Simulation summary

L11 NiCu (R-3m), +1.5% uniaxial strain along [0001] / PBEsol (remark: doubtful) / electronic DOS in a window of about ±0.2 eV centered on the Fermi energy 0.833 states/eV per atom / spin polarisation of the electronic states near the Fermi level -15.01 %
PdPt5Ge3 (palladium platinum germanide) (Amm2, No. 38) / revPBE / electronic DOS in a window of about ±0.2 eV centered on the Fermi energy 0.214 states/eV per atom
Zr2TiVC4 (zirconium titanium vanadium carbide) (Pmmm, No. 47), +3% strain applied along the [100] axis / PBE / electronic DOS in a window of about ±0.2 eV centered on the Fermi energy 0.327 states/eV per atom / total energy per atom referenced to zero strain 12.15 meV/atom / axial stress under uniaxial loading (tensile positive) 11.32 GPa
TiNb3Ru4 intermetallic (P4/mmm, No. 123), (001) plane strained biaxially by -3.6% / AM05 / electronic DOS in a window of about ±0.2 eV centered on the Fermi energy 1.014 states/eV per atom
rocksalt CHf (Fm-3m, No. 225) / PBE / electronic DOS in a window of about ±0.2 eV centered on the Fermi energy 0.140 states/eV per atom / VRH shear modulus G 186.6 GPa / Hill Young's modulus EH 444.5 GPa / C11 508.9 GPa / C12 105.5 GPa / C44 177.1 GPa; vs measured: shear modulus 195 GPa (B1 NaCl, 298 K), Young's modulus 464 GPa, C11 500 GPa, C12 114 GPa (B1 NaCl, 298 K), C44 180 GPa
Ni4GeSi3 (R3) / PBE / electronic DOS in a window of about ±0.2 eV centered on the Fermi energy 0.358 states/eV per atom / VRH shear modulus G 37.20 GPa / Hill Young's modulus EH 103.6 GPa / C11 242.7 GPa / C12 127.3 GPa / C13 124.3 GPa
CaZn2 intermetallic (Imma, No. 74) / r2SCAN / electronic DOS in a window of about ±0.2 eV centered on the Fermi energy 0.473 states/eV per atom
AlPTe4 (I222) / rev-vdW-DF2 / electronic DOS in a window of about ±0.2 eV centered on the Fermi energy 0.395 states/eV per atom
WRuO4 (tungsten ruthenium oxide) (Cmmm, No. 65), (100) plane strained biaxially by -1.5% / PBEsol / electronic DOS in a window of about ±0.2 eV centered on the Fermi energy 0.445 states/eV per atom / total energy per atom referenced to zero strain 10.33 meV/atom / mean in-plane normal stress in the tension-positive convention -10.38 GPa
WAs (tungsten arsenide) (I4_1md, No. 109) / revPBE / electronic DOS in a window of about ±0.2 eV centered on the Fermi energy 0.611 states/eV per atom / mean magnitude of the group velocity on the Fermi surface 4.209 10⁵ m/s
Sr2MnS4 (strontium manganese sulfide) (I4/mmm, No. 139), (001) plane strained biaxially by +1.2% / PBEsol / electronic DOS in a window of about ±0.2 eV centered on the Fermi energy 0.470 states/eV per atom / spin polarisation of the electronic states near the Fermi level 30.38 % / max. atomic spin moment ms 2.992 μ_B / mean in-plane normal stress in the tension-positive convention 1.234 GPa
Sc2AlP3 (scandium aluminum phosphide) (P-6m2, No. 187), at p = 10 GPa / PBEsol / electronic DOS in a window of about ±0.2 eV centered on the Fermi energy 0.199 states/eV per atom
SrCaAl4Si4 (strontium calcium aluminum silicide) (P2/m, No. 10), -3% biaxial strain in (001), no Poisson relaxation / PBE (remark: doubtful) / electronic DOS in a window of about ±0.2 eV centered on the Fermi energy 0.101 states/eV per atom
Li4Mg2PbSn intermetallic (R-3m, No. 166), +3% strain along the [0001] axis, no transverse cell relaxation / PBEsol / electronic DOS in a window of about ±0.2 eV centered on the Fermi energy 0.241 states/eV per atom
Pd3Ni3Si2 (Pmmm) / PBEsol (remark: doubtful) / electronic DOS in a window of about ±0.2 eV centered on the Fermi energy 0.390 states/eV per atom
BiTaSe4 (bismuth tantalum selenide) (P-6m2, No. 187), (0001) plane strained biaxially by -1.5% / WC / electronic DOS in a window of about ±0.2 eV centered on the Fermi energy 0.742 states/eV per atom
Mg2Sn3O5 (magnesium tin oxide) (R3m, No. 160) / rSCAN / electronic DOS in a window of about ±0.2 eV centered on the Fermi energy 0.187 states/eV per atom
rocksalt CNb / LAK / electronic DOS in a window of about ±0.2 eV centered on the Fermi energy 0.356 states/eV per atom / mean magnitude of the group velocity on the Fermi surface 8.473 10⁵ m/s
CoFe intermetallic (Pm-3m, No. 221) / PBEsol / electronic DOS in a window of about ±0.2 eV centered on the Fermi energy 0.753 states/eV per atom / mean magnitude of the group velocity on the Fermi surface 3.319 10⁵ m/s / spin polarisation of the electronic states near the Fermi level -64.68 % / VRH shear modulus G 99.10 GPa / Hill Young's modulus EH 258.0 GPa / C11 292.1 GPa
HfNb4N5 (I4/mmm), at 12 GPa / r2SCAN / electronic DOS in a window of about ±0.2 eV centered on the Fermi energy 0.339 states/eV per atom
Ge7C (P3m1), +1.6% biaxial strain in the (0001) plane, other dimensions held / PBE (remark: doubtful: the k-mesh, or the interpolation on it, may be too coarse) / electronic DOS in a window of about ±0.2 eV centered on the Fermi energy 0.090 states/eV per atom
LuNi5 (P6/mmm) / r2SCAN / electronic DOS in a window of about ±0.2 eV centered on the Fermi energy 0.776 states/eV per atom / spin polarisation of the electronic states near the Fermi level -56.08 % / max. atomic spin moment ms 0.480 μ_B
RuCo2Cu intermetallic (Imm2, No. 44), -4.5% strain along the [010] axis, no transverse cell relaxation / PBEsol / electronic DOS in a window of about ±0.2 eV centered on the Fermi energy 1.268 states/eV per atom / mean magnitude of the group velocity on the Fermi surface 2.121 10⁵ m/s / spin polarisation of the electronic states near the Fermi level -5.21 % / max. atomic spin moment ms 1.079 μ_B / axial stress under uniaxial loading (tensile positive) -20.71 GPa
omega-phase Ti / PBEsol / electronic DOS in a window of about ±0.2 eV centered on the Fermi energy 0.949 states/eV per atom / mean magnitude of the group velocity on the Fermi surface 2.322 10⁵ m/s / directionally averaged bare plasma frequency 3.269 eV / basal-plane Drude plasma energy ħω_p 3.247 eV / Drude plasma frequency for light polarized along c 3.312 eV / ρ0λ averaged over transport directions 13.91 10⁻¹⁶ Ω m²; vs measured: Ti (P63/mmc): plasma energy 2.52 eV (Drude fit by eye to infrared optical constants)
SeSnTe (P-6m2, No. 187) / PBEsol / electronic DOS in a window of about ±0.2 eV centered on the Fermi energy 0.571 states/eV per atom
InAuSe (indium gold selenide) (Cmme, No. 67) / BLYP / electronic DOS in a window of about ±0.2 eV centered on the Fermi energy 0.206 states/eV per atom
TiTaAl6 (P4/mmm), -1% biaxial strain in the (001) plane / PBE / electronic DOS in a window of about ±0.2 eV centered on the Fermi energy 0.265 states/eV per atom / total energy per atom referenced to zero strain 3.175 meV/atom / mean in-plane normal stress in the tension-positive convention -3.130 GPa
Hf2TiN3 (hafnium titanium nitride) (Immm, No. 71), (001) plane strained biaxially by -1.6% / PBE / electronic DOS in a window of about ±0.2 eV centered on the Fermi energy 0.377 states/eV per atom / total energy per atom referenced to zero strain 9.740 meV/atom / mean in-plane normal stress in the tension-positive convention -8.911 GPa
TaTe2 (tantalum telluride), freestanding sheet / r2SCAN / electronic DOS in a window of about ±0.2 eV centered on the Fermi energy 0.881 states/eV per atom
Ce3Ga (Pm-3m) / r2SCAN / electronic DOS in a window of about ±0.2 eV centered on the Fermi energy 1.779 states/eV per atom / mean magnitude of the group velocity on the Fermi surface 2.012 10⁵ m/s / spin polarisation of the electronic states near the Fermi level 34.29 % / max. atomic spin moment ms 0.914 μ_B
MgCu2 intermetallic (P6/mmm, No. 191), with the lattice vectors of LaCu2 / r2SCAN / electronic DOS in a window of about ±0.2 eV centered on the Fermi energy 0.351 states/eV per atom / mean magnitude of the group velocity on the Fermi surface 9.938 10⁵ m/s
Ba2NbTiO6 (barium niobium titanium oxide) (P4/mmm, No. 123), (110) plane strained biaxially by +1% / PBEsol / electronic DOS in a window of about ±0.2 eV centered on the Fermi energy 0.203 states/eV per atom / total energy per atom referenced to zero strain 2.644 meV/atom / mean in-plane normal stress in the tension-positive convention 3.391 GPa